Simulation summary

compound & space group & functional & remark & elastic modulus C44 [GPa] & Voigt-Reuss-Hill Poisson ratio ν_VRH & longitudinal wave speed c_L in a polycrystal [km s⁻¹] & polycrystalline transverse sound velocity [km s⁻¹] & Debye temperature derived from elastic moduli [K] & experiment \\
\hline
W2VTi & P4/mmm & SevenNet-l3i5 (machine-learned potential) & - & 51.77 & 0.389 & 4.644 & 1.976 & 266.8 & - \\
Zn6CdSe7 & R3m & Stillinger-Weber (force field) & - & 24.43 & 0.302 & 4.332 & 2.305 & 268.0 & - \\
geikielite (magnesium titanium trioxide) & R-3 & PET-OMAD-S (machine-learned potential) & - & 82.15 & 0.278 & 8.535 & 4.734 & 724.0 & longitudinal speed of sound = 8.38 km/s (ilmenite structure, polycrystal), transverse speed of sound = 4.49 km/s (ilmenite structure, polycrystal), Debye temperature = 687 K (from elastic constants, from the density and sound velocities measured by Liebermann) \\
Al8CuAgW2 & P312 & EAM (force field) & doubtful: it relaxed to a cell whose proportions differ from the given one's by over 8% & 20.84 & 0.355 & 4.521 & 2.144 & 282.1 & - \\